Computed values

Q: What does mBEEF give for FrNa4Br5 (Immm)?
A: The volume per atom is 32.2 Å³ per atom.

Q: What does r2SCAN meta-GGA give for SnSi3 (P-3m1) (at 1.5 GPa)?
A: The volume per atom is 23.0 Å³ per atom.

Q: What does GGA-PBEsol give for KAu (Cmcm)?
A: The volume per atom is 31.1 Å³ per atom.

Task: estimate the PET-OMat-S (machine-learned potential) result for TaMoSi3C5 (R3m).
Answer: volume per atom 11.7 Å³ per atom

Q: What does HSE06 hybrid DFT give for TaNbTe2 (P-62m)?
A: The volume per atom is 21.0 Å³ per atom.

Task: estimate the optB88-vdW result for GaAlN2 (R3m) (biaxial ε∥ = +1.2%, (0001) plane).
Answer: volume per atom 11.4 Å³ per atom

Task: estimate the GGA-PBEsol result for YGa2AlN4 (I-4).
Answer: volume per atom 12.5 Å³ per atom

Task: estimate the optB88-vdW result for BaMg2SeS2 (Immm) (-3% uniaxial strain along [001]).
Answer: volume per atom 24.6 Å³ per atom

Q: What does GGA-PBEsol give for MgTiF6 (Fm-3m)?
A: The volume per atom is 14.3 Å³ per atom.

Task: estimate the r2SCAN meta-GGA result for hexagonal perovskite Ba5Ta4O15.
Answer: volume per atom 14.4 Å³ per atom
Measurements on it find a volume of 14.23 Å³/atom (diffraction).

Task: estimate the r2SCAN meta-GGA result for Cd3SeTe2 (I-4m2).
Answer: volume per atom 33.0 Å³ per atom

Q: What does MACE-MPA-0+D3(BJ) (machine-learned potential) give for ZnSc2GeO6 (P-3m1)?
A: The volume per atom is 12.5 Å³ per atom.

Task: estimate the HSE06+D3(BJ) result for BiSbAlS4Br (Cm).
Answer: volume per atom 22.0 Å³ per atom

Task: estimate the GGA-PBEsol result for WNi6In (P4/mmm).
Answer: volume per atom 12.0 Å³ per atom

Task: estimate the optB88-vdW result for Ag2Al (I4/mmm).
Answer: volume per atom 16.8 Å³ per atom

Task: estimate the r2SCAN meta-GGA result for Na2SrPbCl6 (R3).
Answer: volume per atom 28.6 Å³ per atom